- Ir$_{6}$Pt$_{4}$NiPd (P$\bar{1}$, #2): DFT-r2SCAN ρ$_{calc}$ 20.26 g/cm^3, avg. NN distance r$_{NN}$ 2.675 Å, lattice parameter a 5.467 Å, unit cell dimension b 6.092 Å, unit cell dimension c 6.096 Å, mean nearest-neighbour (NN) distance of nickel for a coordination number of 12 2.711 Å
- MnCoFePt$_{5}$Pd$_{2}$Ni$_{2}$ (Pm, #6): DFT-PBEsol ρ$_{calc}$ 15.15 g/cm^3, avg. NN distance r$_{NN}$ 2.589 Å, lattice parameter a 4.628 Å, unit cell dimension b 2.691 Å, unit cell dimension c 12.99 Å, β angle of the conventional unit cell 90.68 deg
- Ga$_{3}$FeN$_{4}$ (P$\bar{4}$3m, #215): DFT-r2SCAN (remark: not the ground state) ρ$_{calc}$ 5.780 g/cm^3, avg. NN distance r$_{NN}$ 1.955 Å, lattice parameter a 4.518 Å, mean nearest-neighbour (NN) distance of gallium for a coordination number of 4 1.953 Å, mean nearest-neighbour (NN) distance of iron for a coordination number of 4 1.967 Å
- ordered Mn$_{2}$IrRh$_{2}$PtAl$_{1.5}$Ga$_{0.5}$ (Fmm2, #42): DFT-PBEsol ρ$_{calc}$ 11.89 g/cm^3, avg. NN distance r$_{NN}$ 2.589 Å, lattice parameter a 8.494 Å, unit cell dimension b 8.497 Å, unit cell dimension c 12.05 Å, mean nearest-neighbour (NN) distance of aluminum for a coordination number of 14 2.775 Å
- Fe$_{3}$S$_{4}$ (C2/m, #12): DFT-r2SCAN ρ$_{calc}$ 4.998 g/cm^3, avg. NN distance r$_{NN}$ 2.252 Å, lattice parameter a 11.76 Å, unit cell dimension b 3.285 Å, unit cell dimension c 5.706 Å, β angle of the conventional unit cell 116.9 deg [observed: b = 3.42 Å (X-ray diffraction, on the paper's own axes); Fe3S4 (Fd-3m): density 4.079 g/cm³ (300 K)]
- Sn3Cu2Ag (R-3c): DFT-r2SCAN ρ$_{calc}$ 8.116 g/cm^3, avg. NN distance r$_{NN}$ 2.623 Å, lattice parameter a 7.335 Å, unit cell dimension c 15.57 Å, mean nearest-neighbour (NN) distance of copper for a coordination number of 8 2.708 Å, mean nearest-neighbour (NN) distance of silver for a coordination number of 8 2.760 Å
- HfTiVSi$_{2}$Ge (Pmmn, #59): DFT-PBEsol ρ$_{calc}$ 7.512 g/cm^3, avg. NN distance r$_{NN}$ 2.559 Å, lattice parameter a 3.637 Å, unit cell dimension b 4.401 Å, unit cell dimension c 11.22 Å, mean nearest-neighbour (NN) distance of titanium for a coordination number of 12 2.826 Å
- Cs$_{4}$CrSe$_{2}$S$_{2}$ (C2, #5): DFT-HSE06 ρ$_{calc}$ 3.753 g/cm^3, avg. NN distance r$_{NN}$ 2.825 Å, lattice parameter a 15.41 Å, unit cell dimension b 7.166 Å, unit cell dimension c 7.157 Å, β angle of the conventional unit cell 115.6 deg
- TaAg$_{6}$Pt$_{2}$ (Immm, #71): DFT-PBEsol ρ$_{calc}$ 13.74 g/cm^3, avg. NN distance r$_{NN}$ 2.674 Å, lattice parameter a 4.192 Å, unit cell dimension b 8.219 Å, unit cell dimension c 8.549 Å, mean nearest-neighbour (NN) distance of platinum for a coordination number of 12 2.861 Å
- AlPtNi$_{12}$Cu$_{2}$ (I4/mmm, #139): DFT-r2SCAN ρ$_{calc}$ 9.883 g/cm^3, avg. NN distance r$_{NN}$ 2.474 Å, lattice parameter a 5.019 Å, unit cell dimension c 14.05 Å, mean nearest-neighbour (NN) distance of platinum for a coordination number of 12 2.524 Å, mean nearest-neighbour (NN) distance of aluminum for a coordination number of 12 2.510 Å
- HfSn$_{3}$O$_{8}$ (P2, #3): DFT-HSE06 ρ$_{calc}$ 7.697 g/cm^3, avg. NN distance r$_{NN}$ 2.030 Å, lattice parameter a 4.782 Å, unit cell dimension b 5.728 Å, unit cell dimension c 5.219 Å, β angle of the conventional unit cell 90.61 deg
- Mo12NiPtGa2 (Fm-3): DFT-r2SCAN ρ$_{calc}$ 10.66 g/cm^3, avg. NN distance r$_{NN}$ 2.526 Å, lattice parameter a 9.875 Å, mean nearest-neighbour (NN) distance of platinum for a coordination number of 12 2.798 Å, mean nearest-neighbour (NN) distance of nickel for a coordination number of 12 2.732 Å